- ordered In0.5Ga0.5Se (R3m), ultrathin sheet, 4 layers thick: PET-OMAD-S+D3(BJ) (machine-learned potential) energy of cleavage 0.49 J/m²
- SnSiO4 (C2221): SevenNet-l3i5+D3(BJ) (machine-learned potential) shear modulus (VRH average) 15.13 GPa, Young's modulus E in the Hill approximation 33.82 GPa
- Mg2 O3 Zn1 (Immm): PBE atomic volume 9.8 A^3/atom
- S1 Se1 Ti1 (P3m1), ultrathin sheet, 2 layers thick: PBE+D3(BJ) mean nearest-neighbour distance 2.454 Å, thickness excluding van der Waals radii 8.787 Å, mean interlayer d-spacing 5.787 Å
- ordered K5AuAs0.5P1.5 (P3m1): revPBE effective mass of electrons 0.29 m_0
- CsCl-type LiHg: optB88-vdW electronic density of states near the Fermi level (within about 0.4 eV) 0.330 states/eV per atom
- dicopper antimonide (P4/nmm), point defect Bi_{Sb}, 1 of 8 replaced: PBEsol cell length a 3.970 Å, lattice parameter c 6.082 Å, doped-site bond distance d_avg, averaged over the 9 nearest neighbours 2.809 Å, volumetric strain based on volume per atom 1.142 %
- L12 AgAu3 (Pm-3m): PBEsol electronic density of states near the Fermi level (within about 0.4 eV) 0.271 states/eV per atom, shear modulus (VRH average) 30.22 GPa, Young's modulus E in the Hill approximation 85.32 GPa, maximum zone-centre phonon frequency ω_max of the modelled cell 160.2 cm-1, mixing energy relative to Ag and Au in the Fm-3m structure -46.77 meV per atom, ν_VRH 0.412
- ordered Si1.5Ge0.5C (Cc), (010) facet, slab thickness = 15.1 Å: PET-OMat-S (machine-learned potential) surface energy γ 1.32 J/m²
- 2H-carborundum, point defect Al_{Si}, 1 of 18 replaced: PBEsol cell length a 3.084 Å, lattice parameter c 5.074 Å, doped-site bond distance d_avg, averaged over the 4 nearest neighbours 1.983 Å, volumetric strain based on volume per atom 0.908 %
- CuAu-type NiPt, (110) facet, slab thickness = 5.7 Å: LDA electronic density of states near the Fermi level (within about 0.2 eV) 1.904 states/eV per atom, degree of spin polarisation around EF -30.21 %, maximum local spin moment 0.709 μ_B
- boron nitride (P-6m2), ultrathin sheet, 1-layer slab: HSE06 ionization energy 6.66 eV
- Cd3 S2 Te1 (C2/m): optB88-vdW atomic volume 23.9 A^3/atom
- W2MoS8O (Cmmm): PET-MAD-S 1.6 (machine-learned potential) bulk elastic modulus 90 GPa
- chalcopyrite copper indium selenide: HSE06 computed smallest direct gap 0.765 eV [experiment: band gap 1.05 eV (chalcopyrite, direct)]
- CdZn2O3 (P3m1), neutral O vacancy (site 1 of 6), 36-atom cell: PBE average outward movement of the atoms coordinating the defect site -0.215 Å, largest host-atom relaxation distance 0.298 Å
- silicon(IV) oxide (C2), point defect Ga_{Si} (site 3 of 4), dopant: Ga, 12.5%: PBE cell length a 7.739 Å, b-axis length 12.10 Å, lattice parameter c 4.973 Å, doped-site bond distance d_avg, averaged over the 4 nearest neighbours 1.844 Å, volumetric strain based on volume per atom 2.310 %
- Rh1 Ru3 (Cmcm), (001) facet, slab thickness = 6.5 Å: PBE surface energy γ 2.46 J/m²
- Hf1 O6 Sn1 Sr2 (Pmna): PBEsol formation energy -2.93 eV per atom
- ordered GeSe0.75S0.25, point defect Sb_{S} in a sheet, 1 of 4 replaced: PBE cell length a 7.832 Å, b-axis length 8.513 Å, thickness excluding van der Waals radii 3.146 Å, doped-site bond distance d_avg, averaged over the 3 nearest neighbours 2.816 Å, relative variation of the area per atom -0.737 %
- ordered GaTe0.5Se0.5 (P-3m1), ultrathin sheet, 3 layers thick: HSE06@PBE computed energy band gap 1.30 eV [experiment: GaTe0.5Se0.5 (alloy, monoclinic, C2/m): band gap 1.8 eV (nanostructure, photoluminescence)]
- InGa2N3 (Cmc21), (100) surface, 9.9 Å film: PBEsol ionization energy 6.12 eV
- Br1 P1 Zn2 (R3m), ultrathin sheet, 1-layer slab: PBE+D3(BJ) (remark: doubtful) ionization energy 4.08 eV
- ordered BiBr2.5Cl0.5, ultrathin sheet: WC (remark: doubtful) E_vac − E_CBM 4.36 eV